Computed values

| Formula | Space group | Case | Theory | Calculated widest gap near the Fermi level [eV] | Calculated gap between filled and empty levels [eV] | experimental value |
|---|---|---|---|---|---|---|
| TiRuTe | No. 216 | Se_Te center, 1 out of 8 | optB88-vdW | 0.805 | 0.805 | - |
| CdZnSe2 | No. 115 | neutral V_Se center, 32-atom supercell at +3% (001) epitaxial strain | WC | 1.285 | 1.285 | undoped CdZnSe2 (alloy, F-43m): band gap = 2.1 eV (experimental value quoted from Adachi's 2009 compilation) |
| PbSn3O8 | No. 65 | neutral V_O center (site 1 of 3), 24-atom host supercell | PBE+D3 | 0.853 | 0.853 | - |
| GeSi2N4 | No. 122 | neutral Si_Ge center, 28-atom host supercell | PBEsol | 3.102 | 3.102 | - |
| In2AlGaAs3Sb | No. 6 | neutral V_Sb center, 32-atom host supercell | HSE06 | 0.663 | 0.000 | - |
| Ga2Al2SnO8 | No. 12 | neutral V_O center (site 3 of 4), 39-atom host supercell | HSE06 | 2.960 | 2.960 | - |
| Sc2Ge2Te5 | P-3m1 | - | HSE06 | 1.031 | 1.031 | - |
| GaAlN2 | No. 156 | Ge_Al center (site 2 of 3), 1 out of 12 | vdW-DF-C09 | 2.305 | 0.000 | - |